LaAl$_{4}$Am$_{3}$O$_{12}$ (C2) by r2SCAN -> cell volume per atom 10.7 Å³ per atom
LaPd2 (P6/mmm) by r2SCAN -> cell volume per atom 22.6 Å³ per atom
NiIrGa (P3m1) by r2SCAN -> cell volume per atom 12.8 Å³ per atom
Cr$_{2}$TaO$_{6}$ (P$\bar{3}$1m) by r2SCAN+U -> cell volume per atom 10.1 Å³ per atom
NaBa4Bi3O (I4/mcm) by r2SCAN+rVV10 -> cell volume per atom 36.1 Å³ per atom
BaCuP (P-6m2) by r2SCAN -> cell volume per atom 23.3 Å³ per atom
Ti6PtZn (Pm-3) by r2SCAN -> cell volume per atom 16.0 Å³ per atom
Ba$_{2}$In$_{17}$ (R$\bar{3}$m) by r2SCAN -> cell volume per atom 28.6 Å³ per atom
ordered Li$_{3}$Mg$_{0.2}$Cd$_{0.8}$ (P4/mmm) by r2SCAN -> cell volume per atom 18.9 Å³ per atom
Ti2RhPt9 (P4/mmm) by r2SCAN -> cell volume per atom 15.0 Å³ per atom
Na$_{4}$BiPu$_{3}$S$_{8}$ (R$\bar{3}$m) by r2SCAN -> cell volume per atom 23.9 Å³ per atom
Zr8Ni21 (P-1) by r2SCAN -> cell volume per atom 13.3 Å³ per atom
C$_{17}$H$_{14}$O$_{6}$S (P$\bar{1}$) by r2SCAN+rVV10 -> cell volume per atom 9.7 Å³ per atom
Ni7Si3 (C2/m) by r2SCAN -> cell volume per atom 10.6 Å³ per atom
NpAm$_{2}$O$_{6}$ (P$\bar{3}$m1) by r2SCAN+U -> cell volume per atom 13.1 Å³ per atom
Ti$_{3}$PdPt$_{2}$ZnIn$_{2}$ (Amm2) by r2SCAN -> cell volume per atom 16.6 Å³ per atom
SrPuCl$_{4}$ (C2/c) by r2SCAN+rVV10 -> cell volume per atom 26.6 Å³ per atom
CaMnSbO$_{6}$ (P$\bar{3}$1c) by r2SCAN+U -> cell volume per atom 12.5 Å³ per atom
C3H10BaNO9P3 (#2) by r2SCAN+rVV10 -> cell volume per atom 9.9 Å³ per atom; vs lab value: volume = 10.11 Å³/atom (293 K, diffraction)
ZrNbCu$_{2}$Sn$_{4}$ (P4mm) by r2SCAN -> cell volume per atom 19.4 Å³ per atom
Ti$_{4}$RuZn$_{3}$ (P4/mmm) by r2SCAN -> cell volume per atom 15.0 Å³ per atom
LiTl$_{2}$LaCl$_{6}$ (P2$_{1}$/c) by r2SCAN+rVV10 -> cell volume per atom 27.8 Å³ per atom
Ca$_{2}$La$_{2}$In$_{2}$N (I4$_{1}$/amd) by r2SCAN -> cell volume per atom 26.3 Å³ per atom
Ti$_{4}$NiRh (P4/mmm) by r2SCAN -> cell volume per atom 14.8 Å³ per atom
YZr$_{2}$Ru$_{3}$ (P4/mmm) by r2SCAN -> cell volume per atom 18.1 Å³ per atom
NpHBr5 (C2/c) by r2SCAN+rVV10 -> cell volume per atom 30.7 Å³ per atom
Mn$_{4}$SiO$_{7}$ (P6$_{3}$) by r2SCAN+U -> cell volume per atom 11.3 Å³ per atom
Cs$_{4}$Cd$_{2}$PbSn (Amm2) by r2SCAN -> cell volume per atom 47.4 Å³ per atom
HfV$_{2}$Ru$_{5}$B$_{2}$ (P4/mbm) by r2SCAN -> cell volume per atom 12.9 Å³ per atom
Sr$_{2}$Cu$_{4}$InSn$_{3}$ (P$\bar{4}$m2) by r2SCAN -> cell volume per atom 22.0 Å³ per atom
CaPt$_{2}$GaGe (P4/nmm) by r2SCAN -> cell volume per atom 18.6 Å³ per atom
Na$_{2}$ZnGe (Cmcm) by r2SCAN -> cell volume per atom 22.9 Å³ per atom; vs lab value: volume = 23.45 Å³/atom (167 K, diffraction)